Calculated properties

B1 PbTe, Na on the Pb site (Na_Pb), sublattice concentration 1/16
functional: AM05
calculated largest energy gap near the Fermi level: 0.778 eV
calculated E_LUMO − E_HOMO: 0.000 eV
measured: undoped PbTe (rock salt, Fm-3m): band gap 0.31 eV (300 K)

zinc-blende ZnS, Co on the Zn site (Co_Zn), 12.5% Co-doped
functional: DD-r2SCANH
remark: doubtful: the step to a band edge, which was taken from another method's bands, may not hold here
calculated largest energy gap near the Fermi level: 3.564 eV
calculated E_LUMO − E_HOMO: 3.564 eV
measured: undoped ZnS (sphalerite, F-43m): band gap 3.6 eV (at Γ)

hexagonal BiPO₄ (space group P3₁21)
functional: r2SCANh
calculated largest energy gap near the Fermi level: 5.720 eV
calculated E_LUMO − E_HOMO: 5.720 eV
measured: BiPO4 (phase not stated): band gap 3.7 eV

CdGeP₂ chalcopyrite, Pb on the Ge site (Pb_Ge), sublattice concentration 1/8
functional: DFT-r2SCAN
calculated largest energy gap near the Fermi level: 0.986 eV
calculated E_LUMO − E_HOMO: 0.986 eV
measured: undoped CdGeP2 (I-42d): band gap 1.8 eV

orthorhombic Be₂CdSe₃ (space group Fdd2), P on the Se site (P_Se) (next to 3 Be and 1 Cd), sublattice concentration 1/12
functional: DFT-HSE06
calculated largest energy gap near the Fermi level: 2.917 eV
calculated E_LUMO − E_HOMO: 0.000 eV

Al2S3 (space group C2/m), neutral Al vacancy (6-fold site), 60-atom cell
functional: DD-RSH-CAM
calculated largest energy gap near the Fermi level: 1.859 eV
M_tot per cell: 3 μB
maximum spin magnetic moment on a single atom: 0.457 μB
measured: undoped Al2S3 (P61): band gap 4.1 eV

Ga2AlN3 (space group C2221), neutral Ga-on-Al antisite, 48-atom cell
functional: r2SCAN+D3(BJ)
calculated largest energy gap near the Fermi level: 2.979 eV
calculated E_LUMO − E_HOMO: 2.979 eV
measured: Ga2AlN3 (alloy, P63mc): band gap 4.09 eV (film, photoluminescence peak)

tetragonal ordered Sn₀.₅Ge₀.₅Si₂N₄ (space group I-4), neutral Ge antisite on the Si site (Ge_Si), calculated in a cell of 28 atoms
functional: DFT (LDA)
calculated largest energy gap near the Fermi level: 2.729 eV
calculated E_LUMO − E_HOMO: 2.729 eV